Simulation summary

Experiment gives BaTa2O6 (orthorhombic) a band gap of 4.1 eV. With HSE06, we obtain for BaTa2O6 in Pbam, no. 55 a calculated band gap of 4.5 eV.

With G0W0 with spin-orbit coupling, we obtain for Ag3ScI6 in P31m, no. 157 a calculated band gap of 3.6 eV.

With HSE06, we obtain for CsCaSb in P4/nmm a calculated band gap of 2.4 eV.

With r2SCAN, we obtain for Ge2Sb2O9 in C2/c, no. 15 a calculated band gap of 1.6 eV.

With HSE06, we obtain for In3GaO6 in Pna2_1, no. 33 a calculated band gap of 2.9 eV.

Calculations on LaTaO4 in Pbca with r²SCANh yield a calculated band gap of 4.1 eV.

Calculations on NaLuO2 in R-3m with DD-r²SCANH with spin-orbit coupling yield a calculated band gap of 7.1 eV.

With r²SCANh, we obtain for Cd4Te3Se in Pmm2, no. 25 a calculated band gap of 1.5 eV.

With r²SCAN+rVV10, we obtain for Bi3Se4 in R-3m, no. 166 a calculated band gap of 0.0 eV.

With r²SCAN+rVV10, we obtain for Rb2YHfO3N in Cmce, no. 64 a calculated band gap of 2.8 eV.

With PBE0, we obtain for Na7Be8GaCmO4(AsO4)7 in C2, no. 5 a calculated band gap of 6.0 eV.

Measurements on Ga2AlN3 (alloy, P63mc) find a band gap of 4.09 eV (film, photoluminescence peak). With HSE06, we obtain for Ga2AlN3 in P-4m2, no. 115 a calculated band gap of 3.3 eV.